1. Ca2VO4 [I4/mmm], on the lattice of Sr2VO4: r²SCAN mean nearest-neighbour (NN) spacing 2.089 angstrom, average Ca-site bond length (9 nearest neighbors) 2.652 angstrom
2. trigonal C$_{2}$SiZr [P3m1, trigonal]: DFT-LDA calculated band gap 0.82 eV
3. monoclinic Si$_{7}$Sn [Cm, monoclinic], -0.8% biaxial strain in the (001) plane: r²SCAN energy difference ΔE with respect to the unstrained lattice 1.588 meV atom⁻¹, ⟨σ$_{∥}$⟩ (tension positive) -1.478 GPa
4. orthorhombic MoTi [Amm2, orthorhombic]: HSE average DOS within approximately ±0.2 eV of the Fermi level 0.667 states/eV per atom
5. rhombohedral AgInS$_{2}$ [R3m, rhombohedral]: PET-OMat-S (machine-learned potential) mean atomic volume 25.5 Å³ per atom; vs experiment: AgInS2 (R-3m): volume = 19.76 Å³/atom (diffraction)
6. triclinic AsCd$_{2}$Sb$_{3}$SiSn [P1, triclinic]: r²SCAN average bond length from Si to its 4 closest atoms 2.540 angstrom
7. chalcopyrite CuInTe$_{2}$: LAK calculated band gap 0.70 eV; vs experiment: band gap = 0.95 eV
8. tetragonal scheelite BiO$_{4}$V [I4$_{1}$/a, tetragonal]: GGA-PBEsol ε$_{s}$ 52.3; vs experiment: BiO4V (C2/c): static permittivity = 68 (polycrystal, microwave measurement at 5 GHz)